| compound | space group | system | experimental value | theory | remark | result |
|---|---|---|---|---|---|---|
| Ag$_{2}$BiO$_{6}$P | R3 | +2.4% [0001] uniaxial strain, lateral dimensions fixed | - | DFT (LDA) | doubtful | DOS near E$_{F}$ (about ±0.2 eV) 0.188 states/eV per atom |
| ordered Hf$_{0.25}$Ti$_{0.75}$O$_{2}$ | Imm2 | - | - | PBE0 | - | calculated bandgap 4.2 eV |
| TiReS<sub>2</sub>Se<sub>2</sub> | P3m1, No. 156 | - | - | DFT-PBEsol | - | DOS near E$_{F}$ (about ±0.2 eV) 0.777 states/eV per atom |
| AlGaO$_{8}$Os$_{4}$ | F$\bar{4}$3m | - | - | DFT (r2SCAN) | - | volume per atom 11 A^3/atom |
| C$_{4}$Cr$_{3}$Nb | C2/m | ferromagnetic configuration | - | DFT-PBE | - | volume per atom 9 A^3/atom |
| VSi5C6 | P3m1 | - | - | RPBE | doubtful: it includes the strain energy of another functional's geometry | formation energy per atom -0.1 eV atom⁻¹ |
| 9R Li | R-3m | - | Li (Im-3m): plasma energy 6.4 eV (Drude fit to optical data), plasma energy 6.4 eV (by fitting optical data) | DFT-PBEsol | - | DOS near E$_{F}$ (about ±0.2 eV) 0.496 states/eV per atom; mean carrier speed at the Fermi energy 7.721 10⁵ m/s; direction-averaged Drude plasma frequency 6.509 eV; intraband plasma energy for polarisation parallel to the basal plane 6.499 eV; c-axis Drude plasma frequency 6.530 eV; (ρλ)_avg over directions 9.611 10⁻¹⁶ Ω m² |
| MoP | P63/mmc | - | MoP (P-6m2): volume 14.35 Å³/atom (diffraction) | DFT-PBE | - | volume per atom 18 A^3/atom |
| AsB$_{6}$P$_{5}$ | Cm | - | - | DFT (r2SCAN) | doubtful | CBM effective mass 0.31 m0 |
| Mo$_{3}$W$_{4}$ | Fmm2 | -0.5% isotropic strain within the (001) plane | - | DFT-PBEsol | - | volume per atom 15 A^3/atom |
| mercurous chloride (HgCl) | I4/mmm | +1% isotropic strain within the (100) plane | unstrained HgCl (I4/mmm): volume 27.35 Å³/atom (diffraction) | r²SCAN+D3(BJ) | - | volume per atom 27 A^3/atom |
| CoTi | P-3m1 | - | - | MACE-MPA-0 (machine-learned potential) | - | volume per atom 14 A^3/atom |